We ran optB86b-vdW on the Mn-Co compound Mn2Co (Fmmm) and found that its E_form is 0.13 eV/atom. We ran rSCAN on C2SiTa (P3m1) (applied [11-20]–[1-100] shear of +2.25%) and found that its DOS near E_F (about ±0.2 eV) is 0.453 states/eV per atom and its mean magnitude of the group velocity on the Fermi surface is 3.391 10⁵ m/s. We ran DFT-r2SCAN on the Pt-Al compound Pt2Al3 (P-3m1) and found that its DOS near E_F (about ±0.2 eV) is 0.164 states/eV per atom and its melting point is 1820 K. In the lab, it shows a melting point of 1800 K (thermal analysis). We ran rev-vdW-DF2 on Hf4S7Se (P3m1) and found that its average volume per atom is 22.6 Å³/atom. When the platinum silicide Pt2Si (P6_3/mmc) (at p = 16 GPa) is calculated with r²SCAN+rVV10, the average volume per atom is 13.7 Å³/atom. When Pt2Si (I4/mmm) at ambient pressure is measured, the volume is 15.49 Å³/atom (diffraction). We ran DFT-PBEsol on rosiaite-type CaO6Sb2 (+1.6% (10-10) biaxial strain) and found that its harmonic mean of the directional hole effective masses is 3.409 m₀, its E(ε) − E(0) is 3.494 meV/atom and its mean in-plane stress σ_∥ (positive = tensile) is 2.645 GPa. We ran DFT (LDA) on zinc-blende GaAs (F-43m) (+3% shear strain between [110] and [001]) and found that its calculated direct gap E_g,dir is 0.317 eV. When unstrained GaAs (sphalerite, F-43m) is measured, the band gap is 1.43 eV (at Γ). When the yttrium aluminum oxide Y3AlO6 (Cm) is calculated with MACE-MPA-0+D3(BJ) (machine-learned potential), the E_form is -3.45 eV/atom.